DFT results

Formula & Space group & System & experiment & Functional & Remark & Result \\
\hline
CsZnP & P$\bar{6}$m2 & - & - & HSE06 & without LO-TO splitting & highest optical phonon frequency at Γ 305 1/cm \\
InGaS2Se & Cm & +1.5% biaxial strain in the (001) plane & - & r2SCAN+SOC & - & atomic volume 26 A^3/atom \\
Ba$_{2}$AlVO$_{6}$ & Fm$\bar{3}$m & - & - & N12 & - & CBM effective mass 1.35 m0 \\
ZrPtIn5 & P4/mmm & - & - & r2SCAN+SOC & - & mean density of states in a window of roughly ±0.2 eV centred on E$_{F}$ 0.399 states/eV per atom \\
ordered In$_{0.6}$Al$_{0.4}$P & I$\bar{4}$m2 & -2% biaxial strain in the (001) plane & In0.6Al0.4P (alloy, P63mc): band gap 2.23 eV (nanostructure, 300 K, photoluminescence) & rVV10 & - & computed minimum vertical band gap 1.028 eV \\
Sn7C & P-43m & - & - & HSE06 & - & mean density of states in a window of roughly ±0.4 eV centred on E$_{F}$ 0.239 states/eV per atom \\
C40 VSi$_{2}$ & P6$_{2}$22 & - & - & r2SCAN & - & mean density of states in a window of roughly ±0.2 eV centred on E$_{F}$ 0.545 states/eV per atom; structural energy difference relative to the P6422 form 0.00 meV per atom \\
Sc2Se2Te & Immm & - & - & r2SCAN+rVV10 & - & m$_{h}$* (harmonic average over directions) 0.254 m0 \\
PdInSn & P42/mmc & - & - & PBEsol & - & lowest ω$_{opt}$(Γ) (< 0 if imaginary) 80.57 1/cm; ρ$_{ab}$ (phonon-limited, 300 K) 9.536 μΩ-cm; ρ$_{c}$ (phonon-limited, 300 K) 10.47 μΩ-cm; electron-phonon coupling parameter 0.351; electron MFP at 300 K 13.75 nm \\
Mg$_{2}$Cd$_{4}$S$_{3}$Se$_{3}$ & P3m1 & - & - & r2SCAN & without LO-TO splitting & highest optical phonon frequency at Γ 367 1/cm \\
Al2Ge4O11 & P-1 & - & - & r2SCAN+D3(BJ) & - & B$_{0}$ 52 GPa \\
Hg$_{3}$SSe$_{2}$ & I$\bar{4}$m2 & - & - & LDA & - & G$_{VRH}$ 14.99 GPa; modulus of elasticity (Hill average) 41.51 GPa; elastic constant C$_{11}$ 86.67 GPa; elastic constant C$_{12}$ 38.64 GPa; elastic constant C$_{13}$ 54.20 GPa; elastic constant C$_{33}$ 69.45 GPa \\